Computed values

Crystal  Space group  Case  Functional  Remark  Result  experiment
CdCu₂GeS₂Te₂  #40  (100) plane strained biaxially by +2.4%, remaining dimensions unchanged  MACE-MPA-0 (machine-learned potential)  -  energy relative to the unstrained cell 9.790 meV/atom; mean in-plane stress, positive in tension 2.487 GPa  -
Sb₂TeO₆  #64  -  TASK  -  calculated band gap 1.61 eV  -
Pd₄Co₃Fe₂  #12  -  DFT-PBEsol  -  volume 12.7 Å³/atom  -
CuPd₂W  #69  -  DFT-PBEsol  doubtful: it relaxed to a cell whose proportions differ from the given one's by over 8%  volume 13.9 Å³/atom  -
Cu2SnSiH12  P-1  -  SevenNet-0 (machine-learned potential)  -  volume 8.6 Å³/atom  -
TaLu₆O₁₂  #148  -  MACE-MPA-0 (machine-learned potential)  -  volume 12.9 Å³/atom  -
WNbCr₂N₄  #156  -  PET-OMat-S (machine-learned potential)  -  lowest optical phonon at the zone centre (negative if imaginary) 39.03 cm⁻¹  -
calcium tetraborate  #63  -  DFT-HSE06  -  calculated band gap 8.69 eV  -
Ge5S2SeTe2  R-3m  -  PET-MAD-S 1.6 (machine-learned potential)  -  elastic constant C44 48.80 GPa; Poisson's ratio (Hill average) 0.244; longitudinal speed of sound in a polycrystal 4.365 km/s; transverse speed of sound in a polycrystal 2.541 km/s; elastic Debye temperature 294.9 K  -
TiTaCo3Ir  R3m  -  DFT-PBEsol  -  volume 12.9 Å³/atom  -
L12 Pt₃Fe  #221  (001) plane strained biaxially by +1.6%, remaining dimensions unchanged  DFT (LDA)  not the ground state  mean in-plane stress, positive in tension 8.608 GPa  -
cinnabar (mercuric sulfide)  #154  -  r2SCAN+D3(BJ)  doubtful  lattice constant a 4.185 Å  a = 4.16, c = 9.52 Å (cinnabar type (B9))
Ni₂Pt₃Ir₂  #160  -  MACE-MPA-0 (machine-learned potential)  -  volume 14.1 Å³/atom  -
AlGaSe₂  #140  (001) plane strained biaxially by +1.5%, remaining dimensions unchanged  rSCAN  -  energy relative to the unstrained cell 1.997 meV/atom; mean in-plane stress, positive in tension 0.971 GPa  -
Gd₂BaSe₃  #12  (100) plane strained biaxially by +1.6%, remaining dimensions unchanged  DFT-PBEsol  -  net moment 0.00 μB/atom  -
V₂SiN₂S₂  #187  -  DFT-r2SCAN  -  lattice constant a 3.007 Å; lattice constant c 10.31 Å; density 4.565 g/cm³; mean distance to the nearest neighbour 2.073 Å  -
Sr₄SbAsBr₂  #11  -  DFT-PBEsol  doubtful  mean electron mass 0.23 m_e  -
VTi₂Se₆  #12  -  optB88-vdW  -  density of states within about 0.2 eV of the Fermi level 0.536 states/eV per atom; spin polarisation near the Fermi level 56.62 %; largest spin moment on one atom 1.101 μB  -
silver dicyanamide  #62  +2.4% biaxial strain parallel to (100)  DFT-r2SCAN  -  lattice constant a 15.88 Å; lattice constant b 3.587 Å; lattice constant c 6.348 Å; density 3.195 g/cm³; mean distance to the nearest neighbour 1.338 Å; shortest distance from N to its first shell of neighbours 1.170 Å  AgC2N3 (Pnma): a = 16.133, b = 3.612, c = 5.983 Å (diffraction, on the paper's own axes)
Pt₄Hf₃Ge₄  #71  -  DFT-r2SCAN  -  energy of formation -0.77 eV/atom  -
Zr₂VS₃Se₃  #146  -  r2SCAN+D3(BJ)  -  density of states within about 0.2 eV of the Fermi level 0.515 states/eV per atom; spin polarisation near the Fermi level 88.69 %; largest spin moment on one atom 1.374 μB  -
SnZrSe₄  #44  -  rev-vdW-DF2  -  volume 26.2 Å³/atom  -
Ce₂S₂Te  #139  -  DFT-PBEsol  -  density 5.921 g/cm³; mean distance to the nearest neighbour 2.890 Å; lattice constant a 4.421 Å; lattice constant c 13.54 Å; mean distance from the Ce site to its 4 nearest neighbours 2.708 Å  -
Hf3MoCo2Ge3  Amm2  -  rSCAN  -  density of states within about 0.2 eV of the Fermi level 0.504 states/eV per atom  -